First-principles data

MoFe2B4 (space group Immm) / BLYP / magnetization M 0.20 μ_B/atom
SnGeBi4Te8 (space group Cm), sheet, 1 layer / SevenNet-l3i5+D3(BJ) (machine-learned potential) / heat of formation -0.16 eV/atom
B6P (space group R-3m) / PBEsol+D3(BJ) / heat of formation -0.29 eV/atom [experiment: formation enthalpy -129.7 kJ/mol (298 K, from white phosphorus; uncertainty up to 25 kcal/mol; assumed Debye temperature used, vapour equilibrium)]
Co3Ru (space group P63/mmc) / PBEsol / density of states N(E) averaged over approximately EF ± 0.4 eV 1.442 states/eV per atom / degree of spin polarisation around EF 16.81 % / largest atomic spin magnetic moment 0.900 μB
beta-Mn2V2O7 (space group C2/m) / r²SCAN+rVV10 / magnetization M 0.91 μ_B/atom
ordered KBr₀.₇₅Cl₀.₂₅ (space group No. 229) / PBEsol / static relative permittivity 10.6
ordered Hf₀.₅Ti₀.₅TaO₄ (space group No. 35) / r²SCAN (remark: doubtful: it includes the strain energy of another functional's geometry) / heat of formation -3.25 eV/atom
CoPdNi, (11-20) film, ca. 8 Å thick, outermost palladium exchanged for iron / PBEsol / magnetization M 1.26 μ_B/atom
Mg₂ZnO₃(001) (space group No. 71), 13.6 Å thick layer / HSE06@PBE / electron affinity χ 2.72 eV
TiNbGa₂(110) (space group No. 47), 6.8 Å thick layer / LDA / ⟨dNN⟩ 2.706 Å / distance between the top and bottom atomic planes of the slab 4.883 Å / minimum interatomic distance 2.643 Å
ZrTiO4 (space group P21) / LDA / minimum interatomic distance 1.874 Å
PbGe₂Si₉C₁₂ (space group No. 156) / PET-MAD-S 1.6 (machine-learned potential) / heat of formation 0.00 eV/atom
Y₂Sc₂InN₅(100) (space group No. 12), 14.4 Å thick layer / PET-OMat-S (machine-learned potential) / surface energy σ 2.43 J/m2
V₃TaNb₂C₆ (space group No. 174) / PBEsol / density of states N(E) averaged over approximately EF ± 0.4 eV 0.525 states/eV per atom / mixing energy relative to VTaC₂ and VNbC₂ in the P-6 structure 0.832 meV per atom
MgZnSn4O10 (space group Amm2), N substituting for O (next to 3 Sn and 1 Zn), 10% N / PBEsol / total spin magnetic moment of the cell 0.959 μB / largest atomic spin magnetic moment 0.342 μB
NbMo3Se8 (space group Imm2), Bi substituting for Mo (site 2 of 2), 1 in 6 / r²SCAN+rVV10 (remark: doubtful: the average over energy may be far from the value at the Fermi level itself, and can even change the other way) / density of states N(E) averaged over approximately EF ± 0.4 eV 0.277 states/eV per atom
CuAu-ordered In₀.₅Ga₀.₅Sb, point defect In_Ga⁰, relative to the pure elements, supercell of 32 atoms / SevenNet-l3i5 (machine-learned potential) / defect formation energy 0.05 eV
Sn2SeSTe2, sheet / r²SCAN+D3(BJ) / E_vac − EF 5.34 eV
β-tin(110), 6.3 Å thick layer / WC / E_vac − EF 4.14 eV [experiment: Sn (I41/amd): work function 4.42 eV]
L-antimony(III) oxyfluoride (space group No. 62), point defect Hᵢ⁰, 24-atom supercell / r²SCAN+D3(BJ) / computed widest DOS gap near the Fermi level EF 2.135 eV / computed energy of the lowest unoccupied state relative to the highest occupied state 0.000 eV
ordered Sc₀.₇₅In₀.₂₅N (space group No. 47), point defect Liᵢ⁰, relative to the pure elements, supercell of 32 atoms / r²SCAN / defect formation energy 2.73 eV
ZrTeSe, sheet / HSE06 (remark: doubtful: it includes the strain energy of another functional's geometry) / ΔE_mix vs. isostructural 2D ZrTe₂ and 2D ZrSe₂ 15.62 meV per atom
HfNbCN (space group No. 160), point defect O_N, substitution level 1/7 / r²SCAN / density of states N(E) averaged over approximately EF ± 0.4 eV 0.315 states/eV per atom
In₃Ga₃As₂P₄ (space group No. 8) / PBE+D3(BJ) (remark: doubtful: it includes the strain energy of another functional's geometry) / heat of formation -0.26 eV/atom
AlInO₃ (space group No. 155) / PBEsol / mean atomic volume 10.6 Å³/atom
ordered TaWS₀.₅Se₃.₅ (space group No. 6) / PBE+D3(BJ) / mean atomic volume 20.3 Å³/atom
TaWMoSi₆ (space group No. 42) / r²SCAN / lattice parameter along the a axis 4.571 Å / unit-cell edge length b 7.912 Å / unit-cell edge length c 13.70 Å
Cu₃Al (space group No. 47) / r²SCAN / lattice parameter along the a axis 2.742 Å / unit-cell edge length b 3.353 Å / unit-cell edge length c 5.289 Å
AlB₂N₃(100) (space group No. 44), 5.5 Å thick layer / LAK / electron affinity χ 2.84 eV
SnHfO₃ (space group No. 148), sheet, 2L / rev-vdW-DF2 / ⟨dNN⟩ 2.102 Å / separation of the outermost nuclei along the surface normal 11.31 Å / avg. interlayer spacing 6.887 Å
SnSiO4 (space group P2) / RPBE (remark: doubtful: it includes the strain energy of another functional's geometry) / heat of formation -1.90 eV/atom
HfZrSi2 (space group P21/m), (010) surface, 5.7 Å film / PET-MAD-S 1.6 (machine-learned potential) / surface energy σ 1.98 J/m2